Calculated properties

When A15 Nb3Au is calculated with HSEsol, the spin moment at the Nb site is 0.25 Bohr magnetons.
When KAg2PS4 (#121) (geometry: r2SCAN) is calculated with G0W0@r²SCAN, plus r²SCAN's shift by spin-orbit coupling, the theoretical band gap is 2.48 eV. When it is measured, the band gap is 2.92 eV (powder, optical absorption edge).
When CdSiP2 (I-42d) is calculated with hybrid DFT (HSE06), the T_Debye is 397 K. Measurements on it find a Debye temperature of 282 K (chalcopyrite).
We ran r²SCAN+rVV10 on potassium tungstate (K2WO4) (#12) and found that its cohesive energy per atom is 5.48 eV/atom.
When Pt2Al3 (#164) is calculated with SCAN, the atomic volume is 15.6 Å³ per atom.
When CrB-type niobium monoboride is calculated with MS2, the atomic volume is 11.3 Å³ per atom. When it is measured, the volume is 11.39 Å³/atom (diffraction).
When bismuthinite (bismuth sulfide) is calculated with PBE0, the single-crystal elastic constant C33 is 54.1 GPa, the single-crystal elastic constant C44 is 28.5 GPa and the single-crystal elastic constant C66 is 1.5 GPa.
When ulexite (NaCaB5O6(OH)6·5H2O) is calculated with MS2, the single-crystal elastic constant C33 is 62.3 GPa, the single-crystal elastic constant C44 is 17.3 GPa and the single-crystal elastic constant C66 is 11.5 GPa.